Simulation summary

ZrSnPt3Se10 in P3m1 | DFT (LDA) | electronic DOS in a window of about ±0.4 eV centered on the Fermi energy 0.206 states/eV per atom
TiMo2S3Se3 in Cm | r2SCAN+D3(BJ) | mean atomic volume 20 Å³/atom
BiSbS4 in P1 | r2SCAN+D3(BJ) | calculated energy gap 1.3 eV
As4Te3 in R-3m | DFT-HSE06 | calculated energy gap 0.0 eV
Ni2Ag2Cu3Al3 in Cm, at 6 GPa | PET-OMat-S (machine-learned potential) | mean atomic volume 14 Å³/atom
Y2Mn2CSi2 in C2/m, spins ferromagnetic | MS-PBEl | net magnetization 0.3 μ_B/atom
Zn2BiSbO6 in R-3 | GW (G0W0@r2SCAN) | onset of the high-absorption region (α ≥ 10/μm) 4.496 eV | reflectivity at 589 nm 12.59 % | RI at 589 nm 2.100 | optical constant k at λ = 589 nm 0.000 | RI at 193 nm 2.148 | optical constant k at λ = 193 nm 1.029
Nb4Mn4Ni4Zn3Ga in P-43m | HISS | calculated energy gap 0.0 eV
NaCl-type tin selenide, (111) plane strained biaxially by +1.5% | DFT-PBEsol | mean atomic volume 27 Å³/atom; vs experiment: unstrained SnSe (Fm-3m): volume 27.27 Å³/atom (diffraction)
K3SbO4 in P-43n, (001) plane strained biaxially by -1.5% | DFT-PBEsol (remark: doubtful) | directionally averaged hole effective mass (harmonic mean) 5.607 m_0
InGa2B2Bi5 in R3m, on the lattice of InGa2B2Sb5 | DFT-PBEsol | calculated energy gap 0.0 eV
Ag2MgCl2Br2 in Cmmm | DFT-PBEsol (remark: doubtful) | directionally averaged hole effective mass (harmonic mean) 0.538 m_0